{"compound": "GaN (wurtzite), Zn content 8.33% and Zr content 8.33% of cation sites", "system": "stress-free, one quasi-random Ga40Zn4Zr4N48 cell", "method": "HSE", "remark": "not checked against measurements", "a-axis length [Å]": 3.232, "c-axis length [Å]": 5.197}
{"compound": "AlN (wurtzite), Mg content 16.7% and Ti content 16.7% of cation sites", "system": "stress-free, one quasi-random Al32Mg8Ti8N48 cell", "method": "HSE", "remark": "not checked against measurements", "a-axis length [Å]": 3.186, "c-axis length [Å]": 5.003}
{"compound": "Sr-site-substituted SrHfO3 in the perovskite structure (2 Ca per 8 f.u.)", "system": "one quasi-random cell, stress-free, space group P21/m, pseudocubic axes a ≤ b ≤ c", "method": "LDA", "remark": "not checked against measurements", "unit-cell dimension a [Å]": 4.006, "cell length b [Å]": 4.009, "cell length c [Å]": 4.025, "V/Z [Å³]": 64.66, "average cation–anion–cation bond angle between linked octahedra [deg]": 152.6, "maximum angular distortion of the unit cell from 90° [deg]": 0.8}
{"compound": "wurtzite GaN with Mg on 8.33% of the cation sites and Si on 8.33% of the cation sites", "system": "stress-free, one quasi-random Ga40Mg4Si4N48 cell", "method": "r²SCAN", "remark": "not checked against measurements", "a-axis length [Å]": 3.176, "c-axis length [Å]": 5.170}
{"compound": "In-doped rocksalt AlN with 33.3% of the cation sites substituted", "system": "stress-free, one quasi-random Al32In16N48 cell", "method": "GGA-PBEsol", "remark": "not checked against measurements", "a-axis length [Å]": 4.288}
{"compound": "zb-GaN:Sr,Ti with Sr on 8.33% and Ti on 8.33% of cation sites", "system": "stress-free, one quasi-random Ga40Sr4Ti4N48 cell", "method": "r2SCAN+rVV10", "remark": "not checked against measurements", "a-axis length [Å]": 4.580}
{"compound": "wurtzite Al0.75Sc0.25N with 2.08% of the anions replaced by As", "system": "stress-free, one quasi-random Al36Sc12N47As cell", "method": "HSE", "remark": "not checked against measurements", "a-axis length [Å]": 3.243, "c-axis length [Å]": 5.008}
{"compound": "L12 Pd3Sc", "space_group": "Pm-3m, cubic", "method": "RPBE", "unit cell dimension a [Å]": 4.045, "observed": "a = 3.982 Å (diffraction)"}
{"compound": "polar orthorhombic (Pca21) HfO2 with Ca on 3.12% of the cation sites and compensating vacancies on 1.56% of the O sites", "system": "(111) film at -1% biaxial strain, one quasi-random Hf31CaO63 cell", "method": "LDA", "remark": "not checked against measurements", "a-axis length [Å]": 5.163, "b-axis length [Å]": 4.966, "c-axis length [Å]": 5.001}
{"compound": "anatase TiO2", "system": "(101) film at -0.5% biaxial strain, space group C2/m, the ideal anatase cell's axes", "method": "GGA-PBEsol", "remark": "not checked against measurements", "unit-cell dimension a [Å]": 3.782, "cell length b [Å]": 3.751, "cell length c [Å]": 9.523, "V/Z [Å³]": 33.77, "maximum angular distortion of the unit cell from 90° [deg]": 0.5}
{"compound": "polar orthorhombic (Pca21) HfO2 with Al on 12.5% of the cation sites and compensating vacancies on 3.12% of the O sites", "system": "(111) film at 0% biaxial strain, one quasi-random Hf28Al4O62 cell", "method": "LDA", "remark": "not checked against measurements; a more distorted form of the stress-free polar phase is lower", "a-axis length [Å]": 5.184, "b-axis length [Å]": 4.929, "c-axis length [Å]": 4.970}
{"compound": "layered hexagonal GaN doped with 8.33 cat% La, held flat", "system": "clamped to the wurtzite phase's (0001) plane at +2% biaxial strain, one quasi-random Ga44La4N48 cell", "method": "GGA-PBEsol", "remark": "not checked against measurements", "a-axis length [Å]": 3.318, "c-axis length [Å]": 5.004}
{"compound": "polar orthorhombic (Pca21) ZrO2 with Ga on 6.25% of the cation sites and compensating vacancies on 1.56% of the O sites", "system": "(111) film at +1% biaxial strain, one quasi-random Zr30Ga2O63 cell", "method": "r2SCAN+rVV10", "remark": "not checked against measurements", "a-axis length [Å]": 5.289, "b-axis length [Å]": 5.064, "c-axis length [Å]": 5.086}
{"compound": "Hf-doped rutile TiO2 (6 Hf replacing Ti in 8 formula units)", "system": "one quasi-random cell, stress-free, space group Cm, the ideal rutile cell's axes a ≤ b", "method": "LDA", "remark": "not checked against measurements", "unit-cell dimension a [Å]": 4.742, "cell length b [Å]": 4.742, "cell length c [Å]": 3.125, "V/Z [Å³]": 35.13, "maximum angular distortion of the unit cell from 90° [deg]": 0.3}
{"compound": "HgPPt5", "space_group": "P4/mmm, tetragonal", "method": "r²SCAN", "unit cell dimension a [Å]": 3.936, "unit cell dimension c [Å]": 7.191}
{"compound": "Hf0.75Zr0.25O2 in the polar orthorhombic Pca2_1 phase", "system": "stress-free, one quasi-random Hf24Zr8O64 cell", "method": "GGA-PBEsol", "a-axis length [Å]": 5.235, "b-axis length [Å]": 5.026, "c-axis length [Å]": 5.049}
{"compound": "layered hexagonal GaN doped with 16.7 cat% Sc, held flat", "system": "clamped to the wurtzite phase's (0001) plane at +2% biaxial strain, one quasi-random Ga40Sc8N48 cell", "method": "LDA", "remark": "not checked against measurements", "a-axis length [Å]": 3.272, "c-axis length [Å]": 4.723}
{"compound": "wurtzite ZnO with 16.7% Be on the cation sublattice", "system": "stress-free, one quasi-random Zn40Be8O48 cell", "method": "HSE", "remark": "not checked against measurements", "a-axis length [Å]": 3.152, "c-axis length [Å]": 5.070}
{"compound": "zinc blende ZnO", "system": "stress-free", "method": "GGA-PBEsol", "a-axis length [Å]": 4.548}
{"compound": "AlN (wurtzite), Zn content 25% and Sn content 25% of cation sites", "system": "stress-free, one quasi-random Al24Zn12Sn12N48 cell", "method": "r²SCAN", "remark": "not checked against measurements", "a-axis length [Å]": 3.242, "c-axis length [Å]": 5.232}
{"compound": "O-deficient orthorhombic Pca2_1 Hf0.5Zr0.5O2 with uncompensated vacancies on 6.25% of the O sites", "system": "stress-free, one quasi-random Hf16Zr16O60 cell", "method": "GGA-PBEsol", "remark": "not checked against measurements", "a-axis length [Å]": 5.237, "b-axis length [Å]": 5.037, "c-axis length [Å]": 5.011}
{"compound": "O-deficient orthorhombic Pca2_1 Hf0.5Zr0.5O2 with uncompensated vacancies on 3.12% of the O sites", "system": "(111) film at -2% biaxial strain, one quasi-random Hf16Zr16O62 cell", "method": "r2SCAN+rVV10", "remark": "not checked against measurements", "a-axis length [Å]": 5.200, "b-axis length [Å]": 5.008, "c-axis length [Å]": 5.006}
{"compound": "AlN (wurtzite), Si content 6.25% of cation sites, compensating cation vacancies 2.08% of cation sites", "system": "stress-free, one quasi-random Al44Si3N48 cell", "method": "GGA-PBEsol", "remark": "not checked against measurements", "a-axis length [Å]": 3.104, "c-axis length [Å]": 4.976}
{"compound": "bulk CsCl-type RhAl", "system": "stress-free", "method": "r2SCAN+rVV10", "remark": "not checked against measurements", "lattice constant a [Å]": 2.975}